Computed values

monoclinic GaIn₃N₆Sc₂ in Cm, #8 was studied in hybrid DFT (HSE06), where its computed E_g equals 2.3 eV.

Cd substituting for Al in delafossite CuAlO2 in R-3m (1 in 7) was studied in WC, where its total magnetic moment per cell equals 0.999 μB and its largest single-site spin moment (m_max) equals 0.111 μB.

Within r2SCAN+D4, a neutral As monovacancy (site 3 of 6) in triclinic AlAs₆In₅ in P1, #1 (36-atom supercell, referenced to the pure elements) (remark: doubtful: it includes the strain energy of another functional's geometry) is found to have an E_f of 3.5 eV.

Within DFT (LDA), HfTa2MoW2C6 in Pm is found to have a mean density of states in a window of roughly ±0.4 eV centred on E_F of 0.381 states/eV per atom.

Within DFT-PBE, the (11-20) surface of TiW2 in P-3m1 (11.1 Å film) (remark: doubtful: it includes the strain energy of another functional's geometry) is found to have a surface energy γ of 2.7 J/m2.

Within HSE06@PBE, a sheet of Ga2TeSe in R3m (2 layers) is found to have a computed minimum direct band gap of 1.607 eV. Experimentally, GaTe0.5Se0.5 (alloy, monoclinic, C2/m) has a band gap of 1.8 eV (nanostructure, photoluminescence).

P incorporated on the S sublattice (next to 3 Hg and 1 Zn) in trigonal HgS₃Se₃Zn₅ in P3m1, #156 (1/9 substitution) was studied in DFT-PBE, where its unit-cell edge length a equals 4.006 Å, its c equals 19.80 Å, its ⟨d⟩ from the doped site to its 4 NNs equals 2.421 Å and its volumetric strain based on volume per atom equals -0.121 %.

orthorhombic Ge₄NbTi in F222, #22 was studied in PET-OMat-S (machine-learned potential), where its lowest zone-center optical phonon frequency (negative if imaginary) equals 97.96 cm-1.

Within HSEsol, a (100)-oriented monoclinic ordered PbSe₀.₇₅Te₀.₂₅ surface in C2/m, #12 (t_film = 21.4 Å) is found to have a computed E_g of 0.9 eV.

Y at a substitutional site in tetragonal La in I4/mmm, #139 (1/36 substitution) was studied in DFT (r2SCAN), where its mean density of states in a window of roughly ±0.4 eV centred on E_F equals 1.544 states/eV per atom.

Al incorporated on the Ir sublattice (next to 3 Ni, 1 Ru and 6 Si) in trigonal Ir₃Ni₂RuSi₃ in P3m1, #156 (1/12 substitution) was studied in DFT (r2SCAN), where its substitution energy E_sub equals 0.8 eV.

Within DFT-PBEsol, a neutral Hf monovacancy in a sheet of HfS₂ (periodic cell with 36 atoms) (remark: doubtful: the moment doesn't fit the electron count, so bands are partly filled on this k-mesh) is found to have a computed largest energy gap near the Fermi level of 1.217 eV and a computed E_LUMO − E_HOMO of 0.000 eV.

wurtzite CdS in P6₃mc, #186 was studied in DFT-PBE, where its unit-cell edge length a equals 4.200 Å, its c equals 6.836 Å, its ρ equals 4.594 g/cm3, its average nearest-neighbor distance equals 2.568 Å and its closest atom–atom distance equals 2.568 Å. Measurements on it find a = 4.14 Å and a density of 4.82 g/cm³ (greenockite, hexagonal).

a (101)-oriented tetragonal ordered Al₀.₅In₀.₅ surface in P4/mmm, #123 (t_film = 12.9 Å) was studied in DFT-PBE, where its surface energy γ equals 0.4 J/m2.

Within DFT (r2SCAN), Heusler MnNi₂Sn is found to have a mean density of states in a window of roughly ±0.2 eV centred on E_F of 0.508 states/eV per atom, an average v_F of 5.749 10⁵ m/s, a degree of spin polarisation around E_F of -24.15 % and a largest single-site spin moment (m_max) of 3.790 μB.

a (110)-oriented tetragonal NbP surface in I4₁md, #109 (t_film = 3.5 Å) was studied in MS2, where its computed E_g equals 0.0 eV. Measurements on bulk NbP (non-centrosymmetric tetragonal, I41md) find a band gap of 0 eV (metallic, no gap).

Within r2SCAN+D3(BJ), a neutral Ti monovacancy in orthorhombic ordered Zr₀.₅Ti₀.₅O₂ in Pmma, #51 (periodic cell with 48 atoms) is found to have a computed largest energy gap near the Fermi level of 1.482 eV and a computed E_LUMO − E_HOMO of 0.046 eV. Measurements on undoped Zr0.5Ti0.5O2 (alloy, Pbcn) find a band gap of 3.65 eV (diffuse reflectance at room temperature).

a (110)-oriented B2 InPd surface (t_film = 13.8 Å) was studied in optB86b-vdW (remark: doubtful: it includes the strain energy of another functional's geometry), where its surface energy γ equals 1.0 J/m2.

Within WC, a (0001)-oriented hcp Cu surface in P6₃/mmc, #194 (t_film = 22.7 Å) (remark: doubtful) is found to have a vacuum work function of 4.9 eV. In experiments on Cu (Fm-3m), the work function is 4.48 eV (approximate, photoelectric threshold).

Ag2NiSn in P4/nmm was studied in DFT (LDA) (remark: doubtful: it includes the strain energy of another functional's geometry), where its E_form equals 0.0 eV atom⁻¹.

a (110)-oriented orthorhombic CuO₂Zn surface in Pmma, #51 (t_film = 3.9 Å) was studied in DFT-PBEsol, where its mean density of states in a window of roughly ±0.2 eV centred on E_F equals 1.176 states/eV per atom.

An ultrathin sheet of monoclinic Br₄CoNi in C2/m, #12 (2 layers thick) was studied in rev-vdW-DF2, where its magnetic moment per atom equals 0.8 μ_B/atom.

Within DFT (r2SCAN), a neutral P monovacancy (site 6 of 6) in trigonal GaIn₂P₃ in P3m1, #156 (36-atom supercell, referenced to the pure elements) is found to have an E_f of 3.6 eV.

Within PET-OMat-S (machine-learned potential), orthorhombic B₂Sc in Cmmm, #65 is found to have a V/N of 10 A^3/atom. Experiment gives B2Sc (P6/mmm) a volume of 10.08 Å³/atom (diffraction).

Within DFT (LDA), CdHgSSe in R3m is found to have a V/N of 26 A^3/atom.

Within DFT-PBEsol, monoclinic ordered Sc₀.₅In₀.₅N in P2/m, #10 is found to have a unit-cell edge length a of 5.551 Å, a b-axis length of 3.240 Å, a c of 7.929 Å, a ρ of 6.561 g/cm3, an average nearest-neighbor distance of 2.255 Å and a lattice angle β of the conventional cell of 90.78 degrees.

monoclinic Ge₅SiTa₃ in C2, #5 was studied in r2SCAN+D3(BJ), where its mean density of states in a window of roughly ±0.4 eV centred on E_F equals 0.305 states/eV per atom.

hexagonal Mo₂NbTe₈W in P6̄m2, #187 was studied in rVV10 (remark: doubtful: the cell and its end members may not have kept one structure), where its mixing energy relative to WMoTe₄ and NbMoTe₄ in the P6̄m2 structure equals 2.025 meV/atom.

An ultrathin sheet of orthorhombic MoNbSe₄ in Pmma, #51 (3 layers thick) was studied in r2SCAN+D3(BJ)-ATM, where its cleavage energy equals 0.4 J/m2.

A neutral B monovacancy (next to 5 B and 1 C) in rhombohedral B₄C in R3̄m, #166 (periodic cell with 30 atoms) was studied in DFT-PBEsol, where its average outward displacement of the defect's nearest neighbors equals 0.063 Å and its maximum host-atom displacement equals 0.181 Å.

Within DFT-PBEsol, neutral H at an interstitial site in orthorhombic In₂Ru in Fddd, #70 (periodic cell with 24 atoms) is found to have a mean density of states in a window of roughly ±0.4 eV centred on E_F of 0.313 states/eV per atom.

Within HSE06@PBE, a (112̄0)-oriented rhombohedral BiNaS₂ surface in R3̄m, #166 (t_film = 6.0 Å) is found to have a computed E_g of 1.0 eV. When BiNaS2 (alloy, Fm-3m) is measured, the band gap is 1.4 eV (nanostructure, optical absorption).